| Formula | Symmetry | observed | Theory | Result |
|---|---|---|---|---|
| LiLa2OsO6 | P21/c | a = 5.544, b = 5.631 Å (powder, 3.5 K, neutron diffraction, on the paper's own axes) | DFT-PBEsol | a 5.505 angstrom; unit-cell parameter b 5.709 angstrom; lattice constant c 9.530 angstrom; D_calc 7.731 g/cc; mean NN distance 2.064 angstrom; interaxial angle β in the conventional cell 125.0 deg |
| IrO6PdSr | P312 | - | DFT-PBEsol | electronic density of states near the Fermi level (within about 0.2 eV) 0.312 states/eV per atom; spin polarization near the Fermi level 4.08 %; largest atomic spin magnetic moment 1.267 μ_B |